Computed values

Within SevenNet-0 (machine-learned potential), tetragonal Ti₃MoRu₂ (space group P4/mmm, No. 123) (remark: without LO-TO splitting) is found to have an ω_max(Γ) of 235 cm⁻¹.
Co4Rh5Zn (space group P4/mmm) (+2% uniaxial strain along [100]) was studied in BEEF-vdW, where its calculated energy band gap equals 0.00 eV.
Within revTPSS, tetragonal SrPbSn₂O₆ (space group P4/nbm, No. 125) is found to have a hole effective mass m_h* harmonically averaged over directions of 1.294 m0.
Within BEEF-vdW, 1T'-tantalum(IV) telluride (space group C2/m, No. 12) (at 6 GPa) is found to have a D(E) averaged from about 0.2 eV below to about 0.2 eV above E_F of 0.354 states/eV per atom.
Within HSE06, tetragonal ordered Ge₀.₉Sn₀.₁ (space group I4̄, No. 82) (+1.6% biaxial strain in the (001) plane) (remark: doubtful) is found to have a calculated minimum direct band gap of 0.206 eV. Measurements on Ge0.9Sn0.1 (alloy, Fd-3m) find a smallest direct gap of 0.53 eV (film, 59 nm, 82 K, photovoltage spectroscopy).
monoclinic ordered Hf₀.₂₅Zr₀.₂₅Ti₀.₅O₂ (space group Cm, No. 8) (-2.4% biaxial strain in the (001) plane) was studied in GLLB-SC, where its conduction-band effective mass equals 1.38 m0.
Within HISS, monoclinic Fe₂As₂O₇ (space group P2₁/c, No. 14) is found to have a maximum site-projected spin moment of 3.583 Bohr magnetons.
In6IrTeSe (space group P-62c) was studied in r2SCAN, where its E_f equals -0.18 eV per atom.
rhombohedral NiGeO₃ (space group R32, No. 155) (R32 order with 88% unlike pairs) was studied in N12 (remark: not the ground state), where its magnetic moment per atom equals 0.40 Bohr magnetons per atom.
tetragonal FeRu₃ (space group I4/mmm, No. 139) was studied in PBEsol (remark: not the ground state; without LO-TO splitting), where its ω_max(Γ) equals 227 cm⁻¹.
hexagonal ZrIrSi (space group P6̄2m, No. 189) was studied in r2SCAN, where its theoretical density equals 10.80 g cm⁻³, its nearest-neighbor distance averaged over all atoms equals 2.576 Å, its cell parameter a equals 6.459 Å, its lattice parameter c equals 3.976 Å and its ⟨d_NN⟩ (Ir site, 12-fold coordination) equals 2.819 Å.
cubic CoAgAl₂ (space group Fm3̄m, No. 225) was studied in PBEsol, where its V/N equals 13.5 Å3/atom.
tetragonal Ag₂Zn₅Al (space group I4/mmm, No. 139) (started as I4mm) was studied in RPA@r²SCAN, where its E_f equals 0.01 eV per atom.
Within HSE06, SrGeBr6 (space group Fm-3m) is found to have a V/N of 42.0 Å3/atom.
Within MGGAC, tetragonal Ca₄Hf₃O₁₀ (space group I4/mmm, No. 139) is found to have a hole effective mass m_h* harmonically averaged over directions of 1.427 m0.
Within HSEsol, triclinic V₂MoSe₆ (space group P1̄, No. 2) (C2/m order) is found to have a D(E) averaged from about 0.4 eV below to about 0.4 eV above E_F of 0.231 states/eV per atom.